Calculated properties

Within HSE06@PBE, wurtzite AlN (P63mc) is found to have a computed smallest direct gap of 5.356 eV. As measured, it has a band gap of 5.9 eV (wurtzite, 300 K).
monoclinic InGaNSb (Cm, monoclinic) was studied in rVV10, where its mean distance from the Ga site to its first shell of neighbours equals 1.976 Å.
Within SevenNet-l3i5 (machine-learned potential), B1 ZnO (biaxially strained by +1% in the (111) plane) is found to have a volume of 10.3 Å³ per atom. Measurements on unstrained ZnO (P63mc) find a volume of 11.90 Å³/atom (293 K, diffraction).
high-temperature clinoenstatite (MgSiO3) (C2/c) (+1% uniaxial strain along [100], other dimensions held) was studied in DFT-PBE (remark: without LO-TO splitting), where its highest zone-center phonon equals 1026 cm⁻¹. As measured, unstrained MgSiO3 (R-3) has a highest zone-centre phonon of 802 cm⁻¹ (powder, 293 K, Raman spectroscopy).
tetragonal ZnSnO2 (P4/nmm, tetragonal) was studied in HSE06@PBE, where its computed band gap equals 1.93 eV.
Within rSCAN, monoclinic Ga6SbPSe4 (C2/m, monoclinic) is found to have a density of states within about 0.4 eV of the Fermi level of 0.290 states/eV per atom.
Within DFT-PBE, HfWN2 (P-3m1) is found to have a volume of 11.0 Å³ per atom.
Li2RbBiI6 (Fm-3m) was studied in DFT-PBEsol, where its density equals 3.433 g/cm³, its mean distance to the nearest neighbour equals 3.354 Å, its lattice constant a equals 12.74 Å and its mean distance from the Li site to its 12 nearest neighbours equals 4.508 Å.
Within GFN1-xTB (tight binding), cubic ordered Sn0.25Si0.75C (P-43m, cubic) (-1% axial strain in the [111] direction) (remark: without LO-TO splitting) is found to have a highest zone-center phonon of 738 cm⁻¹.
Within LAK, WMoSe2Te2 (P-6m2) (remark: doubtful: it includes the strain energy of another functional's geometry) is found to have a formation energy of -0.32 eV per atom.
Within DFT-r2SCAN, TiMo2SnS8 (C2/m) is found to have a formation energy of -0.78 eV per atom.
Within DFT-PBEsol, rhombohedral ScAlO3 (R3c, rhombohedral) (biaxially strained by +3% in the (0001) plane) is found to have a lattice constant a of 5.222 Å, a lattice constant c of 12.85 Å, a density of 3.938 g/cm³, a mean distance to the nearest neighbour of 1.948 Å, a shortest distance from Al to its first shell of neighbours of 1.910 Å and a longest distance from Al to its first shell of neighbours of 1.988 Å. In experiments on unstrained ScAlO3 (perovskite, Pnma), the density is 4.28 g/cm³.
Within DFT-PBEsol, hexagonal Zr3C2 (P63/mmc, hexagonal) (pressure: 4 GPa) is found to have a lattice constant a of 3.271 Å, a lattice constant c of 16.23 Å, a density of 6.577 g/cm³, a mean distance to the nearest neighbour of 2.245 Å, a shortest distance from C to its first shell of neighbours of 2.220 Å and a longest distance from C to its first shell of neighbours of 2.348 Å.
Within PET-OMAD-S (machine-learned potential), cubic HfNb3C4 (P-43m, cubic) is found to have a formation energy of -0.05 eV per atom.
monoclinic RuNi3Ge3Si (Pm, monoclinic) (biaxially strained by -1.2% in the (001) plane) was studied in DFT-PBEsol, where its density of states within about 0.2 eV of the Fermi level equals 0.255 states/eV per atom, its energy relative to the unstrained cell equals 3.514 meV/atom and its mean in-plane stress, positive in tension equals -3.456 GPa.
Within PET-OMAD-S (machine-learned potential), orthorhombic ordered Ta0.5Nb0.5As0.5Sb0.5 (Imm2, orthorhombic) is found to have a shear modulus (Hill average) of 73.15 GPa, a Young's modulus (Hill average) of 189.7 GPa, a Poisson's ratio (Hill average) of 0.296, a longitudinal speed of sound in a polycrystal of 4.948 km/s, a transverse speed of sound in a polycrystal of 2.662 km/s and an elastic Debye temperature of 332.0 K.
rhombohedral V2Mn3CoGa2 (R3m, rhombohedral) was studied in revTPSS (remark: doubtful), where its magnetic moment equals 0.24 μB per atom.
Within DFT-PBEsol, sinoite (Si2N2O) (biaxially strained by +1.2% in the (001) plane) is found to have an energy relative to the unstrained cell of 3.483 meV/atom and a mean in-plane stress, positive in tension of 4.156 GPa.
TiSi2O6 (C222) was studied in DFT-PBEsol, where its hole mass (harmonic mean over directions) equals 2.142 m_e.
Within rigid-ion Morse (force field), benitoite (BaTiSi3O9) (biaxially strained by -1% in the (10-10) plane) is found to have an energy relative to the unstrained cell of 2.036 meV/atom and a mean in-plane stress, positive in tension of -2.399 GPa.
monoclinic Sr2Ta2Ir4Ga (C2/m, monoclinic) was studied in DFT-PBE, where its volume equals 22.2 Å³ per atom.
Within DFT (LDA), B1 InN (constrained to the HfN lattice) is found to have a computed smallest direct gap of 2.098 eV. Experiment gives unstrained InN (P63mc) a band gap of 0.69 eV.
hcp Al was studied in PW91 (remark: doubtful: it includes the strain energy of another functional's geometry), where its energy relative to the fcc structure equals 33.59 meV/atom.
An isolated sheet of ordered W0.5Mo0.5Se3 was studied in DFT-PBEsol, where its work function equals 4.93 eV.